Q: What does r²SCAN give for Sc2Te3Zr (P6_3/mmc, #194)?
A: The flat-surface solar absorptance is 44 %, the quasi-static Q_LSPR (−ε1/ε2) at 633 nm is 0.82, the 633 nm reflectivity is 52 % and the visible light transmittance of a 10 nm thick film is 70 %.

Q: What does rev-vdW-DF2 give for CF5NO (P1, #1)?
A: The ρ is 1.94 g cm⁻³ and the formation energy with respect to competing phases is 11 meV per atom.

Q: What does rev-vdW-DF2 give for In3TaTe4 (I-43m, #217)?
A: The ρ is 6.20 g cm⁻³ and the formation energy with respect to competing phases is 126 meV per atom.

Task: estimate the DD-r²SCANH with spin-orbit coupling result for rutile stannic oxide.
Answer: DD-r²SCANH Eg(min. direct) − Eg(fundamental) 0.00 eV

Task: estimate the r²SCAN+rVV10 result for Ba2NaO (I4/mcm, #140).
Answer: ρ 2.94 g cm⁻³, formation energy with respect to competing phases 18 meV per atom, atomisation energy per atom 3.52 eV per atom and total DOS at the Fermi energy 0.68 per eV per atom

Q: What does a learned potential, at 300 K with vibrations, on a structure that the potential relaxed and DFT didn't give for Li4HgP2 (R3m)?
A: The V(300 K) from an ML potential including phonons is 15.67 Å³ per atom.

Task: estimate the PBEsol, from the optical spectrum result for Ba2PdRh3 (R-3m, #166) (wavelength: 633, thickness: 10).
Answer: ħω_p (Drude) 3.68 eV

Q: What does r²SCAN give for O2RbSc (R-3m, #166)?
A: The formation energy per atom is -2.93 eV per atom.

Task: estimate the r²SCAN result for In3Li3Mo2O12 (R3, #146) (remark: without LO-TO splitting).
Answer: maximum zone-center phonon frequency (no LO-TO splitting) 859 cm⁻¹

Q: What does HSE06 with spin-orbit coupling give for AsAuBa (P6_3/mmc, #194)?
A: The SOC-included electronic gap at the HSE06 level is 0.00 eV and the HSE06 topologically non-trivial gap is 0.00 eV.

Task: estimate the r²SCAN result for P8Ru (C2/m, #12).
Answer: average volume per atom 17.8 Å³ per atom

Q: What does r²SCAN+rVV10 give for alpha-magnesium dichloride?
A: The ρ is 2.38 g cm⁻³, the formation energy with respect to competing phases is -1445 meV per atom and the atomisation energy per atom is 3.71 eV per atom.
In the lab, it shows a density of 2320 kg/m³ (hexagonal, 298 K) and a cohesive energy of 1032.4 kJ/mol (298.15 K, atomisation enthalpy at 298 K).

Q: What does r²SCAN give for Hg2Pb (Cmmm)?
A: The formation energy per atom is 0.05 eV per atom.

Q: What does HSE give for inverse spinel magnesium orthostannate (Imma, #74)?
A: The computed smallest direct gap is 4.48 eV.

Q: What does r²SCAN give for NaPPdS4 (I4/mcm, #140)?
A: The average volume per atom is 23.9 Å³ per atom.
Experimentally, it has a volume of 23.33 Å³/atom (diffraction).

Q: What does r²SCAN+D4 give for ordered Si3I0.5Br0.5 (P2/m, #10)?
A: The computed smallest direct gap is 0.81 eV.

Q: What does phonons alone in r²SCAN, at 300 K give for LiPd2Sr2 (Immm, #71)?
A: The electron MFP at room temperature from r²SCAN is 17.0 nm.

Task: estimate the r²SCAN+rVV10 result for Mg2PbAs2 (P-3m1).
Answer: total magnetic moment per atom 0.00 μB per atom

Task: estimate the DD-r²SCANH with spin-orbit coupling result for As2HgO6 (P6_3/mcm, #193).
Answer: DD-r²SCANH Eg(min. direct) − Eg(fundamental) 0.00 eV

Q: What does r²SCAN+rVV10 give for KNaS2Te (Cmc2_1, #36)?
A: The computed band-gap energy is 1.17 eV.

Q: What does phonons alone in r²SCAN, at 300 K give for O2PdRh (P6_3/mmc, #194)?
A: The electron MFP at room temperature from r²SCAN is 18.5 nm.

Task: estimate the r²SCAN+rVV10 result for MgSc2Te4 (R-3m, #166).
Answer: formation energy per atom -1.27 eV per atom

Q: What does r²SCAN+rVV10 give for LuNaTe2 (R-3m, #166) (remark: without LO-TO splitting)?
A: The maximum zone-center phonon frequency (no LO-TO splitting) is 165 cm⁻¹.

Task: estimate the r²SCAN+rVV10 result for Cl3Cs4Te2 (I4/mmm, #139).
Answer: ρ 4.37 g cm⁻³, formation energy with respect to competing phases 42 meV per atom, atomisation energy per atom 3.12 eV per atom and total DOS at the Fermi energy 0.07 per eV per atom

Q: What does r²SCAN give for perovskite GaO3Y?
A: The formation energy per atom is -3.00 eV per atom.

Q: What does r²SCAN give for AlNi2Si3 (C222_1, #20)?
A: The total magnetic moment per atom is 0.00 μB per atom.

Q: What does HSE give for BaS2Sb2Te2 (P2_1/m, #11)?
A: The computed smallest direct gap is 0.40 eV and the computed Eg^SOC is 0.23 eV.

Q: What does r²SCAN, from the Fermi surface give for BaNi2Ge (Pmmn)?
A: The average plasma frequency is 3.35 eV.

Q: What does HSE06+D3 give for In2Se3 (diindium triselenide) (R3m, #160)?
A: The computed smallest direct gap is 1.63 eV, the ρ is 5.94 g cm⁻³ and the formation energy with respect to competing phases is -32 meV per atom.
When it is measured, the band gap is 1.4 eV (alpha, layered rhombohedral (3R), photoluminescence). When In2Se3 (P63/mmc) is measured, the density is 5.67 g/cm³.

Q: What does an independent-particle absorption spectrum (r²SCAN, shifted to HSE06's gap) give for Sc2(CN2)3 (C2/m) (gap: HSE06, wavelength: 589, thickness: 500)?
A: The reciprocal dispersive power is 17.8.

Q: What does GGA-PBEsol give for 2H-niobium disulphide?
A: The computed band-gap energy is 0.00 eV.
Measurements on it find a band gap of 0 eV (2H, a metal, no gap).

Q: What does r²SCAN's bands with HSE06's correction to the gap (with spin-orbit coupling) give for HMgSbSr (P3m1, #156) (temperature: 600, doping: 20)?
A: The computed bandgap including spin-orbit coupling (negative if the bands overlap) is 1.97 eV.